Calculations on Li3FeN2 (Ibam) (+2.4% uniaxial strain along [010], other dimensions held) with PBEsol yield a density of states within about 0.4 eV of the Fermi level of 0.364 states/eV per atom, a spin polarisation near the Fermi level of -34.61 %, a largest spin moment on one atom of 0.708 μB, an energy relative to the unstrained cell of 3.096 meV/atom and a uniaxial stress, positive in tension of 5.540 GPa.
Calculations on Hf5S6Se2Te2 (Cm) (-1% uniaxial strain along [100]) with optB88-vdW (remark: doubtful) yield a density of states within about 0.4 eV of the Fermi level of 0.115 states/eV per atom.
With PBEsol, we obtain for CoAg2Al3 intermetallic (#156) (spins alternating (0001) planes) a density of states within about 0.4 eV of the Fermi level of 0.594 states/eV per atom, a largest spin moment on one atom of 0.944 μB and an energy relative to the ferromagnetic start of 19.92 meV per Co atom.
As measured, CsMnP (P4/nmm) has an ordered moment of 3.55 μB (for Mn, at 5 K, by neutron diffraction, on a powder). Calculations on the cesium manganese phosphide CsMnP (#129) (spins alternating (001) planes) with LDA yield a density of states within about 0.4 eV of the Fermi level of 0.915 states/eV per atom and a largest spin moment on one atom of 1.497 μB.
With PBE+D3(BJ), we obtain for AuSbAsBr (P3m1) (at 2 GPa) a density of states within about 0.4 eV of the Fermi level of 0.447 states/eV per atom.
With r2SCAN, we obtain for the ruthenium cobalt nickel silicide Ru2CoNi2Si10 (#160) a density of states within about 0.4 eV of the Fermi level of 0.314 states/eV per atom.
Calculations on Au2CuSn3 intermetallic (#194) (-2.25% biaxial strain in the (0001) plane) with PBE yield a density of states within about 0.4 eV of the Fermi level of 0.337 states/eV per atom.
With rSCAN, we obtain for Sn2Ge3C7 (P3m1) a density of states within about 0.4 eV of the Fermi level of 0.117 states/eV per atom.
With r2SCAN, we obtain for the tungsten molybdenum nitride WMo2N3 (#164) (+2% uniaxial strain along [0001]) a density of states within about 0.4 eV of the Fermi level of 0.475 states/eV per atom, an energy relative to the unstrained cell of 7.563 meV/atom and a uniaxial stress, positive in tension of 12.15 GPa.
With PBE, we obtain for the zirconium titanium nitride ZrTiN2 (#123) a density of states within about 0.4 eV of the Fermi level of 0.402 states/eV per atom.
With PBEsol, we obtain for Fe2CoPtNi8 intermetallic (#38) (-3.6% uniaxial strain along [001]) a density of states within about 0.4 eV of the Fermi level of 1.070 states/eV per atom, a spin polarisation near the Fermi level of -48.97 %, a largest spin moment on one atom of 2.754 μB, an energy relative to the unstrained cell of 14.30 meV/atom and a uniaxial stress, positive in tension of -12.18 GPa.
With PBEsol, we obtain for the hafnium manganese silicide HfMnSi (#62) a density of states within about 0.4 eV of the Fermi level of 0.700 states/eV per atom, a spin polarisation near the Fermi level of 16.58 % and a largest spin moment on one atom of 1.559 μB.
Calculations on HfZrNbN3 (P-3m1) (+2% uniaxial strain along [11-20], other dimensions held) with PBE yield a density of states within about 0.4 eV of the Fermi level of 0.407 states/eV per atom, an energy relative to the unstrained cell of 5.671 meV/atom and a uniaxial stress, positive in tension of 8.038 GPa.
With LDA, we obtain for the zinc tin sulfide ZnSnS2 (#99) a density of states within about 0.4 eV of the Fermi level of 0.192 states/eV per atom.
Calculations on Pt4S3Se3Te2 (#6) with PBE yield a density of states within about 0.4 eV of the Fermi level of 0.243 states/eV per atom.
With PBE, we obtain for the cobalt nickel silicide CoNiSi4 (#166) (-1.6% biaxial strain in the (0001) plane) a density of states within about 0.4 eV of the Fermi level of 0.213 states/eV per atom, an energy relative to the unstrained cell of 6.984 meV/atom and a mean in-plane stress, positive in tension of -5.394 GPa.